Simulation summary

compound, space group, case, theory, remark, result, experiment
NpS₂(001), P4/nmm, 22.4 Å film, PBEsol+SOC, -, density of states N(E) averaged over approximately E_F ± 0.2 eV 1.765 states/eV per atom; maximum atom-resolved spin moment 3.161 μ_B; largest single-atom μ_orb (magnitude) 2.673 μ_B, -
Al₂HfV, P4/mmm, -, GGA-PBEsol, -, density of states N(E) averaged over approximately E_F ± 0.4 eV 0.795 states/eV per atom, -
MoO₃-II, P2₁/m, "P_Mo center, 25% P", vdW-DF-cx, -, total spin magnetic moment of the cell 1 μ_B; maximum atom-resolved spin moment 0.566 μ_B, -
NbPdGa, I4mm, "(110) surface, 6.1 Å film", TM, -, density of states N(E) averaged over approximately E_F ± 0.2 eV 0.581 states/eV per atom, -
In₁₁Sr₃, C2/m, "La_Sr center (12-fold site), 1 in 6", rMS-RPBEl, doubtful: it includes the strain energy of another functional's geometry, substitution energy -0.24 eV, -
Cu₃Pd₃Pt, R-3, -, GGA-PBEsol, -, elastic tensor component C33 322.9 GPa; elastic tensor component C44 50.84 GPa; ν_VRH 0.367; aggregate compressional wave velocity V_P 4.691 km/s; polycrystalline transverse sound velocity 2.150 km/s; Debye temperature derived from elastic moduli 304.1 K, -
NiRhRu₄(11-20), P3m1, 4.0 Å film, r²SCAN, -, density of states N(E) averaged over approximately E_F ± 0.2 eV 1.731 states/eV per atom, -
chalcopyrite AgGaS2, I-42d, "W substituting for Ga, 1 in 10", evGW@r2SCAN, -, calculated largest eigenvalue gap in the neighborhood of the Fermi level 1.507 eV; calculated ε(lowest unoccupied) − ε(highest occupied) 0.369 eV, "undoped AgGaS2 (I-42d): band gap = 2.67 eV (powder, UV-visible diffuse reflectance)"
Cd₇SeTe₇Zn, Cm, "S_Te center (site 3 of 7), 1 in 21", PET-OMat-S (machine-learned potential), -, substitution energy -0.27 eV, -
Ni3Sn, P63/mmc, "Sb substituting for Sn, 1 in 6", rev-vdW-DF2, doubtful: it includes the strain energy of another functional's geometry, substitution energy 0.19 eV, -
Fe2Co, Fmmm, -, PET-OMat-S (machine-learned potential), -, V/N 11.5 Å3/atom, -
IrRhY₂, P4/mmm, "V_Ir[0] center, 32-atom cell, from the pure elements", GGA-PBEsol, -, formation energy 1.23 eV, -
Ca₄CuIr(001), C2/c, 10.6 Å film, r²SCAN, -, E_vac − E_F 2.73 eV, -
AlLa₂Pt, R3m, "Sn_Al center, 1 in 8", r²SCAN, -, density of states N(E) averaged over approximately E_F ± 0.4 eV 0.704 states/eV per atom, -
CoP₂SrV(100), I-4m2, 3.8 Å film, r²SCAN, -, density of states N(E) averaged over approximately E_F ± 0.2 eV 0.319 states/eV per atom; degree of spin polarisation around E_F -39.57 %; maximum atom-resolved spin moment 2.020 μ_B, -
HfTiNbN3, P3m1, -, r²SCAN, -, ΔH_f -1.65 eV per atom, -
BaO₆RhTa(11-20), P312, 5.3 Å film, GGA-PBEsol, -, ionization energy 5.82 eV, -
AlV₃(110), P4/mmm, 8.6 Å film, SOGGA, -, density of states N(E) averaged over approximately E_F ± 0.2 eV 1.082 states/eV per atom, -
Hf₅Te₄(101), I4/m, 14.1 Å film, GGA-PBEsol, -, density of states N(E) averaged over approximately E_F ± 0.2 eV 0.641 states/eV per atom, -
AgHfZn, -, "(100)-oriented film, about 8 Å thick (on the ordered crystal's own axes)", vdW-DF2, -, calculated E_gap 0.00 eV, -
AgCuF₃(001), Pnma, 5.5 Å film, r²SCAN, doubtful, maximum atom-resolved spin moment 0.771 μ_B, -
Nb2Sn3S6Se4, P1, "V substituting for Sn (next to 4 S and 2 Se), 1 in 6", r2SCAN+rVV10, doubtful: it includes the strain energy of another functional's geometry, substitution energy -1.28 eV, -
CeScSi, I4/mmm, -, MACE-MPA-0 (machine-learned potential), -, ΔH_f -0.54 eV per atom, -
Hf₃S₂Se₈Ta₂, Cm, "V_Ta[0] center (next to 1 S and 5 Se), 30-atom cell, from the pure elements", r2SCAN+D3(BJ), -, formation energy 3.53 eV, -